Simulation summary

formula; space group; case; method; remark; result; measured
tetragonal ZnSe; P4/nmm, tetragonal; -; LDA (VWN); doubtful: it includes the strain energy of another functional's geometry; energy relative to zinc blende 178.1 meV/atom; -
cubic NbKO3; Pm-3m, cubic; -; GW (G₀W₀@PBE); -; computed minimum vertical band gap 3.109 eV; -
SiC; P-6m2; +1.2% biaxial strain in the (0001) plane; r²SCAN+rVV10; without LO-TO splitting; maximum zone-center phonon frequency (no LO-TO splitting) 979 1/cm; unstrained SiC (3-layer polytype, F-43m): highest zone-centre phonon = 795 cm⁻¹ (Raman)
orthorhombic WNbCsO6; Imma, orthorhombic; +1.5% biaxial strain in the (100) plane; PBEsol; -; atomic volume 16.0 Å3/atom; -
rhombohedral Sn2CdMgO6; R3, rhombohedral; at 10 GPa; LDA; -; me* 0.23 m_e; -
tetragonal Cr2VO6; P42/mnm, tetragonal; -; PBE+U; -; enthalpy of formation -2.21 eV per atom; -
PTeAsSe2; -; sheet; PBE; doubtful: the k-points may have missed a band edge, or a crossing of bands; ionisation energy 4.67 eV; -
cubic CsGeBr3; Pm-3m; -; GW (G₀W₀@LDA); -; computed minimum vertical band gap 1.342 eV; -
trigonal FePd; P-3m1, trigonal; -; PET-OMat-S (machine-learned potential); -; enthalpy of formation 0.02 eV per atom; -
monoclinic Mo2NbZr3N6; Cm, monoclinic; -; r2SCAN; -; mean density of states in a window of roughly ±0.4 eV centred on EF 0.231 states/eV per atom; -
Na3NbO8; I-42m; -; HSE06@PBE; -; computed minimum vertical band gap 5.081 eV; -
rhombohedral Ti2O3; R-3c, rhombohedral; -; LDA; -; "ρ 4.798 g/cm3; avg. NN distance rNN 1.982 angstrom; unit-cell parameter a 5.001 angstrom; c-axis length 13.78 angstrom; average Ti-site bond length (6 nearest neighbors) 2.012 angstrom"; density = 4.49 g/cm³ (corundum), a = 5.155, c = 13.61 Å (corundum)
PbSc2SnO6; P4/mmm; -; PET-OMat-S (machine-learned potential); -; atomic volume 13.8 Å3/atom; -
hexagonal Pt4GeSi; P-6m2, hexagonal; -; AM05; doubtful: it includes the strain energy of another functional's geometry; enthalpy of formation -0.35 eV per atom; -
monoclinic Al2GaScN4; Pm, monoclinic; +1.6% biaxial strain in the (001) plane, other dimensions held; PBE; -; computed minimum vertical band gap 3.062 eV; -
monoclinic MoTaC2; C2/m, monoclinic; -; PBEsol; -; atomic volume 10.6 Å3/atom; -
cubic V4O; Pm-3m, cubic; on the lattice of V4N; PBEsol; -; mean density of states in a window of roughly ±0.2 eV centred on EF 1.295 states/eV per atom; -
monoclinic Mo2W2BP; P21, monoclinic; +1.5% uniaxial strain along [100], other dimensions held; optB86b-vdW; -; mean density of states in a window of roughly ±0.4 eV centred on EF 0.563 states/eV per atom; -
trigonal ReTiS3Se; P3m1, trigonal; -; LDA; -; magnetic moment 0.00 μB/atom; -
BaSrOSe; P4/mmm; at 4 GPa; HSE06; -; computed minimum vertical band gap 2.869 eV; -
Si; C2/m; +2.4% uniaxial strain along [100]; Tersoff (force field); -; "energy relative to the unstrained structure 3.920 meV/atom; uniaxial normal stress (compression negative) 2.507 GPa"; -
tetragonal CrLaO2S; P4/mmm, tetragonal; -; PET-OMat-S (machine-learned potential); not the ground state; "second-order elastic constant C44 35.26 GPa; isotropic Poisson ratio (VRH) 0.275; isotropic aggregate VP 6.274 km/s; transverse sound velocity vt of the polycrystalline aggregate 3.495 km/s; ΘD (elastic) 468.4 K"; -
tetragonal Al5CoTaTi; P4/mmm, tetragonal; -; EAM (force field); -; min. optical phonon freq. at Γ (imag. as negative) 82.74 1/cm; -
trigonal AgCo2; P-3m1, trigonal; on the lattice of Co2Pd; PBE; -; "mean density of states in a window of roughly ±0.2 eV centred on EF 0.692 states/eV per atom; mean Fermi speed 4.063 10⁵ m/s; spin polarization near the Fermi level -56.31 %; highest spin moment of any atom 1.682 Bohr magnetons"; -